crystal, symmetry, system, theory, volume per atom [Å³ per atom], lab value
CrB-type CaSi, Cmcm, at 2 GPa, DFT (PBEsol), 22.3, CaSi (Cmcm) at ambient pressure: volume = 24.22 Å³/atom (diffraction)
LiIrIn2, #225, -, LDA+SOC, 16.3, volume = 16.88 Å³/atom (diffraction)
ordered FeGe0.25Si0.75, #146, -2% biaxial strain in the (0001) plane, DFT (PBEsol), 10.8, -
niobyl phosphate (NbPO5), #15, -, LAK, 12.6, NbPO5 (P4/n): volume = 11.97 Å³/atom (diffraction)
CeTi, #166, -, DFT (PBEsol), 20.6, -
K2HfMoO6, P4/mmm, -, PET-OMat-S (machine-learned potential), 13.4, -
Ga2NP, #156, -, r2SCAN+D3(BJ), 14.6, -
AlB2N2P, Cm, -, PET-OMat-S (machine-learned potential), 13.2, -
PbSi7, #160, -, MACE-MPA-0 (machine-learned potential), 22.7, -
Mg2Zn5O7, #160, +0.5% biaxial strain in the (10-10) plane, MACE-MPA-0+D3(BJ) (machine-learned potential), 12.1, -
Ba3SnNb2O9, P-3m1, -, PET-MAD-S 1.6 (machine-learned potential), 15.4, -
InAlAs2, P4/mmm, -, r2SCAN+rVV10, 20.6, -
Co3Ni5Si8, #6, -1% uniaxial strain along [001], GFN1-xTB (tight binding), 13.1, -
TaNbRu2Co2, Imm2, -0.5% uniaxial strain along [010], r2SCAN meta-GGA, 13.9, -
GeCO4, #5, -, SevenNet-0 (machine-learned potential), 11.9, -
NiO, R-3m, +2.4% uniaxial strain along [0001], DFT (PBEsol), 8.8, unstrained NiO (Fm-3m): volume = 9.08 Å³/atom (diffraction)